Calculated properties

* purple plague (AuAl2) (Fm-3m), at 6 gigapascals: EAM (force field) volume 18.4 Å3/atom; vs measured: AuAl2 (Fm-3m) at ambient pressure: volume = 18.00 Å³/atom (diffraction)
* zinc-blende HgSe, (001) plane strained biaxially by +2.4%, remaining dimensions unchanged: PET-OMat-S (machine-learned potential) softest optical mode frequency at q = 0 (negative if unstable) 98.74 cm-1
* MoSi2C3 (Imm2), -1.5% [100] uniaxial strain: DFT-PBE average DOS within approximately ±0.2 eV of the Fermi level 0.406 states/eV per atom, E_strain 2.660 meV atom⁻¹, uniaxial tensile stress (negative in compression) -4.867 GPa
* MoSSe, free-standing 2D crystal, +2% in-plane biaxial strain: DFT-PBEsol mean distance to the closest neighbouring atom 2.449 Å, z_max − z_min of the atomic positions 3.180 Å, smallest first-neighbour distance of selenium 2.524 Å, longest Se–neighbour distance in the first coordination sphere 2.524 Å
* ordered Ti0.5Zr0.5O2 (I41/a): DFT (LDA) (remark: doubtful: it includes the strain energy of another functional's geometry) formation enthalpy -3.63 eV atom⁻¹; vs measured: ZrTiO4 (Pbcn): formation enthalpy = -2024.1 kJ/mol, or -3.4964 eV/atom (298 K)
* GaAl6P7 (Cm): DFT (r2SCAN) directional harmonic mean hole mass ⟨1/mh*⟩⁻¹ 0.344 m₀
* Y2Sc2Al3N7 (R-3m): PET-MAD-S 1.6 (machine-learned potential) (remark: without LO-TO splitting) maximum zone-center phonon frequency (no LO-TO splitting) 723 cm-1
* beta-Si3N4 (P63/m), started as P63: hybrid DFT (HSE06) calculated band gap 5.70 eV; vs measured: Si3N4 (c (cubic), Fd-3m): band gap = 4.8 eV
* diamond cubic Si (Fd-3m): hybrid DFT (HSE06) calculated band gap 1.17 eV; vs measured: band gap = 1.12 eV (cubic, 298 K)
* La2Ru3Fe3Si4 (P2/m), uniaxially strained by -1.5% along [010], zero transverse strain: DFT-PBEsol average DOS within approximately ±0.4 eV of the Fermi level 0.837 states/eV per atom, spin polarisation of the electronic states near the Fermi level -40.92 %, maximum site-projected spin moment 1.298 μB, uniaxial tensile stress (negative in compression) -4.093 GPa
* YNbO4 (P21), biaxially strained by -3% in the (001) plane: rev-vdW-DF2 electron effective mass 1.67 m₀
* SrBi2Cr2O7 (C2): PBE+U unit-cell parameter a 11.01 Å, b-axis lattice constant 5.392 Å, cell parameter along the c axis 7.796 Å, β (conventional cell) 126.3 degrees
* Ti3PtSi4 (Pm), +1.5% [010] uniaxial strain: PET-OMat-S (machine-learned potential) volume 15.0 Å3/atom
* YIn2GaO6 (R3): MACE-MPA-0+D3(BJ) (machine-learned potential) Hill-averaged shear modulus GH 60.57 GPa, Young's modulus (Voigt–Reuss–Hill average) 160.7 GPa, C11 267.2 GPa, C12 142.8 GPa, C13 97.40 GPa, C33 204.4 GPa
* ZrSe2 (P42/nmc): GW (G0W0 from LDA) calculated band gap 0.68 eV; vs measured: ZrSe2 (P-3m1): band gap = 1.2 eV
* BaCd2P2 (P-3m1): CHGNet 0.3.0 (machine-learned potential) volume 26.4 Å3/atom